Si3C in C2/m, C-site B, 25% B-doped by DFT-PBE → electronic DOS in a window of about ±0.4 eV centered on the Fermi energy 0.116 states/eV per atom
MnP-type PtSi by DFT-PBE → volume 15.4 Å³ per atom [experiment: volume 14.95 Å³/atom (diffraction)]
intermetallic Ti6Ir7Al16 in Fm-3m by DFT-PBE (remark: doubtful) → electronic DOS in a window of about ±0.4 eV centered on the Fermi energy 0.468 states/eV per atom
Ge5Si2C (11-20) in P3m1, 3.8 Å thin film by DFT-r2SCAN → EA 4.42 eV
tin silicide (SnSi3) in P3m1 by DFT-PBEsol → volume 23.2 Å³ per atom
AuCuSn2 in Pnnm, (010) surface, 10.9 Å film by MACE-MPA-0 (machine-learned potential) → E_surf 0.52 J/m²
ZrPtS2Se2, S-site I (next to 1 Pt and 2 Zr) in a sheet, 12.5% I-doped by DFT (LDA) (remark: doubtful) → workfunction 5.53 eV
Zr2Se3S in P21 by DFT-r2SCAN → calculated bandgap energy 0.71 eV